Calculated properties

Task: estimate the r2SCAN result for Na₃TaO₄ (space group I4̄3m, #217).
Answer: V/N 12.0 Å3/atom

Q: What does r2SCAN give for the Hᵢ defect in VOsIrZn (space group F4̄3m, #216)?
A: The binding energy of a single interstitial H atom is -1.17 eV, the volume change on inserting one H atom is 3.6 Å³ and the difference in total cell magnetic moment (with minus without one interstitial H atom) is 0.00 μ_B.

When WO3 (P21/c) is measured, the smallest direct gap is 3.5 eV (direct optical gap, photoelectrochemical) and the density is 7.16 g/cm³ (crystalline, approximate).
Task: estimate the HSE06 result for WO3 (space group P63cm).
Answer: calculated min. direct gap 3.49 eV, density 6.41 g/cm^3 and decomposition energy ΔEd (compound minus competing phases) 9 meV/atom

Task: estimate the r2SCAN result for AuTa₁₄C₇S₁₄ (space group R3̄, #148).
Answer: shear modulus of elasticity 27 GPa and Young's modulus (Y) 71 GPa

Q: What does r²SCAN+rVV10 give for cubic ZnIn2S4 (space group Fd-3m)?
A: The shear modulus of elasticity is 33 GPa and the Young's modulus (Y) is 87 GPa.

Q: What does r2SCAN give for RbKSi₂ (space group P23, #195)?
A: The net spin moment is 0.00 μ_B/atom.

When Ba2BiInS5 (Cmc21) is measured, the band gap is 1.55 eV (UV-vis-NIR optical absorption).
Task: estimate the HSE06 result for Ba₂BiInS₅ (space group Cmc2₁, #36).
Answer: calculated Eg 2.27 eV

Task: estimate the r2SCAN result for the (213) face of pirquitasite (Ag₂ZnSnS₄) (space group I4̄, #82) (remark: may be polar).
Answer: γ_surf 0.54 J m-2

Q: What does HSE06 give for Na2PdS (space group Cmcm)?
A: The calculated Eg is 0.57 eV.

Q: What does r2SCAN give for FeSi15H14 (space group P1)?
A: The enthalpy of formation is 0.06 eV/atom.

Q: What does r2SCAN give for UReB₄ (space group P6̄m2, #187)?
A: The bulk modulus is 230 GPa.

Q: What does HSE06 give for La2HfTe4Se (space group Pnma)?
A: The calculated min. direct gap is 1.01 eV and the calculated band gap with SOC is 0.80 eV.

Q: What does HSE06 give for Zr15GeO32 (space group P1)?
A: The calculated band gap with SOC is 5.21 eV.

Task: estimate the r²SCAN+rVV10 result for the (102) face of CuAl₂PN₄ (space group I4̄, #82).
Answer: γ_surf 2.50 J m-2

Task: estimate the r2SCAN result for Pa₃ZrN₄ (space group Cmmm, #65).
Answer: bulk modulus 237 GPa

Task: estimate the r2SCAN result for half-Heusler HfIrAs (space group F4̄3m, #216).
Answer: shear modulus of elasticity 66 GPa and Young's modulus (Y) 175 GPa

Q: What does HSE06+D3 give for LuAlTeS₂ (space group R3̄m, #166)?
A: The V/N is 25.6 Å3/atom.

Task: estimate the QSGW with the vertex result for Li₂GeSe₃ (space group Cmc2₁, #36).
Answer: vertex-corrected QSGW band gap 3.43 eV and minimum direct band gap from QSGW with vertex corrections 3.70 eV

Task: estimate the r2SCAN result for the V_N[0] defect in Ca₁₅AgGe₁₆N₃₂ (space group I4̄, #82) (in the nitrogen-rich limit).
Answer: formation energy 0.17 eV

Q: What does r2SCAN give for Sr₂CoN₂ (space group I4/mmm, #139)?
A: The V/N is 18.6 Å3/atom.

Q: What does r2SCAN give for In3SbO7 (space group P-1)?
A: The V/N is 12.2 Å3/atom.

Q: What does HSE06 give for LiAu3Ti2O6 (space group C2/m)?
A: The calculated min. direct gap is 1.69 eV and the calculated band gap with SOC is 1.36 eV.

Q: What does r2SCAN give for the (130) surface of LaY3Hf3N8 (space group Cmc21)?
A: The ionization potential is 3.31 eV.

Task: estimate the r²SCAN+rVV10 result for Li2P2Se6 (space group C2/m).
Answer: density 3.70 g/cm^3, decomposition energy ΔEd (compound minus competing phases) 78 meV/atom and E_coh 3.11 eV/atom